In3Se2S2 (C2/m), -4.5% biaxial strain in the (001) plane | DFT-PBEsol | volume 22 Å³ per atom
trigonal ordered Sc0.25Ga0.25Al0.5N (P3m1, #156), -0.5% uniaxial strain along [0001] | DFT-r2SCAN | volume 12 Å³ per atom
hexagonal Ti5Nb (P6/mmm, #191) | PET-OMat-S (machine-learned potential) | volume 17 Å³ per atom
cubic Rb3AlH6 (Fm-3m, #225) | WC | volume 17 Å³ per atom
ZrCoNiZn (F-43m) | DFT-PBEsol | volume 13 Å³ per atom
tetragonal Fe2Al (I4/mcm, #140) | HISS | volume 14 Å³ per atom
monoclinic CsPdCl3 (C2/m, #12) | DFT (LDA) | volume 29 Å³ per atom
CrB-type YGe, -2.4% uniaxial strain along [100] | DFT-r2SCAN | volume 23 Å³ per atom
Ir4NiPd3Si4 (I-42m) | DFT-HSE06 | volume 14 Å³ per atom
tetragonal ordered Mg0.75Zn0.25O (P4/nmm, #129) | DFT-r2SCAN | volume 9 Å³ per atom
ZrSi2-type hafnium disilicide, at 4 GPa | r2SCAN+SOC | volume 16 Å³ per atom; vs lab value: HfSi2 (Cmcm) at ambient pressure: volume = 16.23 Å³/atom (diffraction)
orthorhombic Ru2PdAl2 (Fmm2, #42) | DFT-HSE06 | volume 14 Å³ per atom
monoclinic Y5InN6 (P2/m, #10) | PET-OMat-S (machine-learned potential) | volume 14 Å³ per atom
tetragonal ordered MgS0.4Te0.6 (I-4m2, #119) | PET-OMAD-S (machine-learned potential) | volume 28 Å³ per atom
hexagonal ordered Li3Sb0.5As0.5 (P-6m2, #187), 1 + 1 superlattice | PET-OMAD-S (machine-learned potential) | volume 18 Å³ per atom
orthorhombic ordered Sn0.125Si0.875 (Pmm2, #25) | DFT-PBEsol | volume 22 Å³ per atom
hexagonal Ni3Au2Bi (P-6m2, #187) | optB88-vdW | volume 17 Å³ per atom
trigonal Ta2CO (P-3m1, #164) | SevenNet-l3i5 (machine-learned potential) | volume 11 Å³ per atom
triclinic ordered Cs0.5K0.5SbS0.5TeSe0.5 (P1, #1) | AM05 | volume 40 Å³ per atom
tetragonal Zr5Hg (P4/mmm, #123) | MS-PBEl | volume 23 Å³ per atom
WMo2S4Te2 (Cm) | r2SCAN+D3(BJ) | volume 20 Å³ per atom
tetragonal TiSi3C4 (P-4m2, #115) | DFT (LDA) | volume 11 Å³ per atom
L12 VPt3, +1% uniaxial strain along [111] | DFT-r2SCAN | volume 15 Å³ per atom; vs lab value: unstrained VPt3 (Pm-3m): volume = 14.59 Å³/atom (diffraction)
trigonal Ba3FeNb2O9 (P-3m1, #164) | DFT-r2SCAN | volume 14 Å³ per atom